According to PET-MAD-S 1.6 (machine-learned potential), cubic Li3SeH (space group Pm-3m) has a volume of 12.2 Å³ per atom.
According to MACE-MPA-0 (machine-learned potential), MnHg3Se4 (space group P-43m) (remark: without LO-TO splitting) has an ω_max(Γ) of 189 cm^-1.
At the WC level, monoclinic PtCoSi2 (space group P21) shows a DOS near EF (about ±0.2 eV) of 0.392 states/eV per atom.
Experiment gives unstrained ZnTiO3 (R-3) a density of 5.12 g/cm³ (298 K). Experiment gives unstrained ZnTiO3 (ilmenite, R-3) a = 5.08, c = 13.933 Å. According to HSE, ilmenite-type zinc metatitanate (+1% uniaxial strain parallel to [0001]) has an a of 5.063 angstrom, a lattice parameter c of 14.07 angstrom, a mass per unit volume of 5.143 g/cm³, an average nearest-neighbor distance ⟨dNN⟩ of 1.901 angstrom, a shortest bond length from O to its first coordination sphere of 1.867 angstrom and a longest O bond length in the first coordination shell of 2.253 angstrom.
According to MACE-MPA-0 (machine-learned potential), tetragonal In4RhLa2Ge2 (space group I4/mmm) has a lowest zone-center optical phonon frequency (negative if imaginary) of 50.57 cm^-1.
At the HSE level, orthorhombic Al5CuMn2 (space group Amm2) shows a theoretical Eg of 0.00 eV.
At the MS2 level, YScInN3 (space group Imm2) (-0.75% uniaxial strain along [001]) shows a theoretical direct gap Eg,dir of 1.914 eV.
At the rev-vdW-DF2 level, monoclinic RuSe4 (space group C2/m) shows an enthalpy of formation of -0.16 eV/atom.
According to GGA-PBEsol, orthorhombic B3AlP4 (space group Amm2) has a lowest zone-center optical phonon frequency (negative if imaginary) of 92.63 cm^-1.
When C (diamond, Fd-3m) is measured, the hole mass is 1.1 m_e (single crystal, effective mass from Hall data, natural p-type, Hall measurements). According to vdW-DF2, monoclinic C (carbon) (space group C2/m) (-1% uniaxial strain parallel to [100]) has a direction-averaged hole mass mh (harmonic mean) of 0.554 m_e, a ΔE vs. the undeformed cell of 2.095 meV/atom and an axial stress under uniaxial loading (tensile positive) of -10.42 GPa.
According to MACE-MPA-0+D3(BJ) (machine-learned potential), orthorhombic HgAu2GeS4 (space group Pmn21) has a lowest zone-center optical phonon frequency (negative if imaginary) of 15.21 cm^-1.
According to GGA-PBEsol, Sr2Ag2PSb (space group P-6m2) (+4.5% biaxial strain in the (10-10) plane) has a DOS near EF (about ±0.2 eV) of 0.067 states/eV per atom, a ΔE vs. the undeformed cell of 26.99 meV/atom and a mean biaxial stress (tension positive) of 3.574 GPa.
Experiment gives NiZnC4N4 (P42/mcm) at ambient pressure a = 5.263, c = 12.987 Å (single crystal, 300 K, single-crystal X-ray diffraction). At the HSE level, NiZnC4N4 (space group P42/mcm) (at 3 GPa) shows an a of 4.968 angstrom, a lattice parameter c of 13.62 angstrom, a mass per unit volume of 2.253 g/cm³, an average nearest-neighbor distance ⟨dNN⟩ of 1.298 angstrom, a shortest bond length from Ni to its first coordination sphere of 1.821 angstrom and a longest Ni bond length in the first coordination shell of 1.821 angstrom.
According to optB88-vdW, TaNbN2 (space group P-3m1) (+0.75% biaxial strain in the (11-20) plane) has a volume of 11.1 Å³ per atom.
At the GGA-PBEsol level, cubic TlSc3O (space group Pm-3m) shows an enthalpy of formation of -1.54 eV/atom.
At the MACE-MPA-0 (machine-learned potential) level, cubic SnIrFeMg (space group F-43m) shows an enthalpy of formation of -0.09 eV/atom.
At the r2SCAN+D3(BJ) level, PtPdSe3S (space group Cm) shows an a of 11.50 angstrom, a b of 3.635 angstrom, a lattice parameter c of 6.307 angstrom, a mass per unit volume of 7.307 g/cm³ and an average nearest-neighbor distance ⟨dNN⟩ of 2.452 angstrom.
At the r²SCAN level, rhombohedral Al5P2AsSb2 (space group R3m) (R3m configuration, 43% heteroatomic pairs) shows a relative energy vs. the R3m ordering with 29% heteroatomic pairs of 1.725 meV/atom.
At the r²SCAN level, Ta6WMo (space group I4/mmm) shows an a of 4.605 angstrom, a lattice parameter c of 13.15 angstrom, a mass per unit volume of 16.26 g/cm³, an average nearest-neighbor distance ⟨dNN⟩ of 2.808 angstrom, a shortest bond length from Mo to its first coordination sphere of 2.792 angstrom and a longest Mo bond length in the first coordination shell of 2.792 angstrom.
At the PET-OMat-S+D3(BJ) (machine-learned potential) level, PbH3Cl (space group Cmc21) shows a volume of 17.6 Å³ per atom.
According to BEEF-vdW, cubic GaNaCs2Br6 (space group Fm-3m) has a volume of 35.4 Å³ per atom.
At the LDA level, SnPt2S3Se3 (space group P3m1) shows a direction-averaged hole mass mh (harmonic mean) of 1.086 m_e.
At the r²SCAN level, monoclinic Bi4HgZnRb4Cs4 (space group C2/m) (under 1 GPa) shows a conduction-band effective mass of 0.26 m_e.
According to AM05, orthorhombic Al4Cu2Ir (space group Cmmm) (under 4.5 GPa) has a DOS near EF (about ±0.2 eV) of 0.242 states/eV per atom.
At the optB88-vdW level, rhombohedral MgGaInO4 (space group R3m) (biaxially strained by +0.8% in the (0001) plane) shows a volume of 12.3 Å³ per atom.
In experiments on ScP (Fm-3m), the band gap is 1.1 eV (p to d gap). According to HSE12s, rock-salt scandium phosphide (space group Fm-3m) has a theoretical Eg of 0.00 eV.
According to WC, RhAgPtAl5 (space group P3m1) (remark: doubtful: it includes the strain energy of another functional's geometry) has an enthalpy of formation of -0.52 eV/atom.
At the GGA-PBEsol level, orthorhombic Al5AuMoTi (space group Pmm2) shows a volume of 15.3 Å³ per atom.
According to GGA-PBEsol, trigonal BiMgNaI6 (space group P312) has an elastic stiffness coefficient c33 of 18.82 GPa, an elastic stiffness coefficient c44 of 5.05 GPa, a Poisson's ratio (Hill) of 0.319, a longitudinal sound velocity vl (polycrystalline) of 2.189 km/s, a transverse sound velocity vt of the polycrystalline aggregate of 1.128 km/s and an elastic-constant Debye temperature TD of 111.3 K.
According to HSE, trigonal ZrNb2Ba3O9 (space group P-3m1) (remark: doubtful: it includes the strain energy of another functional's geometry) has an enthalpy of formation of -3.12 eV/atom.
At the GFN1-xTB (tight binding) level, orthorhombic MoNb2TaS8 (space group Pmm2) (-0.5% uniaxial strain parallel to [100]) (remark: doubtful: this method may have relaxed the cell to another structure than the given one) shows a DOS near EF (about ±0.4 eV) of 0.704 states/eV per atom and an axial stress under uniaxial loading (tensile positive) of -0.590 GPa.
According to r²SCAN, double perovskite NbLaCa2O6 has an enthalpy of formation of -3.35 eV/atom.